Volume: calculated and measured

Sr2InF7 (P21/c): calculated: DFT-r2SCAN 13.93 Å³/atom | lab: 13.81 Å³/atom (diffraction)
FeSn (P6/mmm): calculated: DFT (LDA) 16.44 Å³/atom; MACE-MPA-0 (machine-learned potential) 17.86 Å³/atom; DFT-PBEsol 17.12 Å³/atom | lab: 18.15 Å³/atom (diffraction)
(N3S4)(NO3) (P21/c): calculated: r2SCAN+rVV10 15.55 Å³/atom; rev-vdW-DF2 16.03 Å³/atom; HSE06+D3 16.07 Å³/atom | lab: 16.30 Å³/atom (diffraction)
(UO2)2(C2O4)(OH)2·2H2O (P-1): calculated: r2SCAN+rVV10 11.42 Å³/atom | lab: 11.76 Å³/atom (diffraction)
C2H2KN5O2 (P21/c): calculated: r2SCAN+rVV10 11.91 Å³/atom | lab: 12.62 Å³/atom (293 K, diffraction)
C13H8Cl2O (C2/c): calculated: r2SCAN+rVV10 10.83 Å³/atom | lab: 11.37 Å³/atom (164 K, diffraction)
Ti5Sn3 (P63/mcm): calculated: DFT (LDA) 17.97 Å³/atom; DFT-PBEsol 18.46 Å³/atom; PET-OMat-S (machine-learned potential) 19.23 Å³/atom; DFT-r2SCAN 18.98 Å³/atom; PW91 19.42 Å³/atom | lab: 19.13 Å³/atom (diffraction)
Rb2MnU3O11 (R-3c): calculated: r2SCAN+U 15.05 Å³/atom | lab: 14.92 Å³/atom (296 K, diffraction)
CaGaO(BO3) (Ccc2): calculated: DFT-HSE06 13.52 Å³/atom; DFT-r2SCAN 13.42 Å³/atom | lab: 13.38 Å³/atom (diffraction)
BaEr2NiO5 (Immm): calculated: DFT-r2SCAN 13.48 Å³/atom; DFT-PBE 13.58 Å³/atom; r2SCAN+U 13.36 Å³/atom; PET-OMat-S (machine-learned potential) 13.72 Å³/atom; DFT-PBEsol 13.04 Å³/atom | lab: 13.47 Å³/atom (294 K, diffraction)
B2 CsAu: calculated: DFT-PBE 41.79 Å³/atom; DFT (LDA) 33.13 Å³/atom; HSEsol 37.65 Å³/atom; PBE0 41.8 Å³/atom; DFT-HSE06 42.04 Å³/atom | lab: 38.60 Å³/atom (293 K, diffraction); 38.71 Å³/atom (diffraction)
AgAuZn2 (Fm-3m): calculated: PET-MAD-S 1.6 (machine-learned potential) 15.56 Å³/atom; DFT-PBEsol 15.2 Å³/atom; PET-OMAD-S (machine-learned potential) 15.16 Å³/atom; DFT-r2SCAN 15.5 Å³/atom; r2SCAN+D3(BJ) 15.29 Å³/atom | lab: 15.60 Å³/atom (diffraction)